Computed values

Within PW91, orthorhombic C<sub>3</sub>Ge<sub>3</sub>Si<sub>2</sub> (Amm2) (remark: doubtful: it includes the strain energy of another functional's geometry) is found to have an E<sub>form</sub> of 0.67 eV atom⁻¹.
Within optB86b-vdW, an isolated sheet of In<sub>3</sub>SSe<sub>2</sub> (both in-plane lattice constants changed by +1%) (remark: doubtful) is found to have a valence band maximum below the vacuum level of 6.20 eV.
Within r2SCAN+rVV10, orthorhombic ordered W<sub>0.25</sub>Mo<sub>0.75</sub>Se<sub>2</sub> (Pmm2) is found to have a mean atomic volume of 20.7 Å^3/atom.
Within DFT-PBEsol, orthorhombic FeNi<sub>6</sub>Pt (Pmm2) is found to have a cell length a of 4.078 Å, a unit-cell parameter b of 5.034 Å, a lattice parameter c of 4.347 Å, a density ρ of 11.22 g/cm^3, a mean nearest-neighbour (NN) spacing of 2.471 Å and a min. Ni–1NN distance of 2.448 Å.
B1 titanium carbide was studied in WC+SOC, where its DOS within ~0.4 eV of E<sub>F</sub> equals 0.161 states/eV per atom.
w-indium nitride (P = 3 GPa) was studied in DFT-r2SCAN, where its mean atomic volume equals 15.3 Å^3/atom. In experiments on InN (P63mc) at ambient pressure, the volume is 15.39 Å³/atom (diffraction).
trigonal La<sub>3</sub>O<sub>6</sub>Y (P3m1) was studied in revPBE, where its calculated minimum direct energy gap equals 4.058 eV.
Within DFT-PBE, rhombohedral N<sub>5</sub>Nb<sub>3</sub>Ti<sub>2</sub> (R-3m) is found to have a C<sub>33</sub> of 441.2 GPa, a C<sub>44</sub> of 200.7 GPa, a ν<sub>H</sub> of 0.284, a v<sub>L</sub> (polycrystal) of 8.306 km s⁻¹, a transverse sound velocity v<sub>t</sub> of the polycrystalline aggregate of 4.564 km s⁻¹ and a Debye temperature from elastic constants of 695.8 K.
2H-aluminum nitride (+1.12% [1-100]/[0001] shear strain) was studied in DFT-PBE, where its calculated band-gap energy equals 4.05 eV. In experiments on unstrained AlN (wurtzite, P63mc), the band gap is 6.28 eV (300 K).
Within DFT-PBEsol, rhombohedral C<sub>4</sub>Ti<sub>2</sub>WZr (R-3m) ((0001)-plane biaxial strain: +3%) is found to have a DOS within ~0.2 eV of E<sub>F</sub> of 0.332 states/eV per atom, a ΔE vs. the undeformed cell of 32.12 meV per atom and a ⟨σ<sub>∥</sub>⟩ (tension positive) of 15.51 GPa.
trigonal Ga<sub>3</sub>O<sub>6</sub>Sc (P-3m1) was studied in r2SCAN+rVV10, where its calculated minimum direct energy gap equals 2.992 eV.
Within r2SCAN+D3(BJ), monoclinic ordered PtSSe<sub>0.5</sub>Te<sub>0.5</sub> (C2/m) is found to have a min. Te–1NN distance of 2.623 Å and a maximum first-shell bond length around tellurium of 2.681 Å.
Within PET-MAD-S 1.6+D3(BJ) (machine-learned potential), RbSnBr3 (Pm-3m) (+1% biaxial strain in the (111) plane) is found to have a mean atomic volume of 38.5 Å^3/atom.
K2VCrF8 (P2/c) was studied in PBE+U, where its mean atomic volume equals 15.2 Å^3/atom.
orthorhombic PtSi<sub>2</sub>Zr (Pmc2<sub>1</sub>) (uniaxial strain ε = -2% along [010]) was studied in PET-OMAD-S (machine-learned potential), where its mean atomic volume equals 16.2 Å^3/atom.
Within WC, VPO5 (C2/c) is found to have a CBM effective mass of 0.92 m_0.
Within WC, monoclinic As<sub>2</sub>SrV (P2<sub>1</sub>/c) is found to have a max. atomic spin moment m<sub>s</sub> of 1.009 μ_B.
ZnSiS3 (R3c) (+2% uniaxial strain along [0001]) was studied in HSE06@PBE (remark: doubtful: the step to a band edge, which was taken from another method's bands, may not hold here), where its calculated minimum direct energy gap equals 1.029 eV.
tetragonal ordered Hf<sub>0.5</sub>Ti<sub>0.5</sub>O<sub>2</sub> (P-4m2) was studied in PBE0, where its calculated minimum direct energy gap equals 4.761 eV.
Within DFT (LDA), orthorhombic AgAuF<sub>5</sub>Li<sub>3</sub> (Imm2) (remark: doubtful) is found to have a DOS within ~0.2 eV of E<sub>F</sub> of 0.217 states/eV per atom.
Within PET-OMAD-S (machine-learned potential), tetragonal InPdSn<sub>4</sub>Y<sub>2</sub> (P4/mmm) is found to have an E<sub>form</sub> of -0.62 eV atom⁻¹.
tetragonal potassium hexachlorostannate (uniaxial strain ε = +1.5% along [001]) was studied in DFT-r2SCAN, where its avg. transverse strain ε<sub>T</sub> equals -0.506 %.
Li2TaPO6 (R3) was studied in DFT-PBE, where its mean atomic volume equals 10.0 Å^3/atom.
Within DFT-PBE, LaVSb3 (Pbcm) is found to have an E<sub>form</sub> of -0.59 eV atom⁻¹.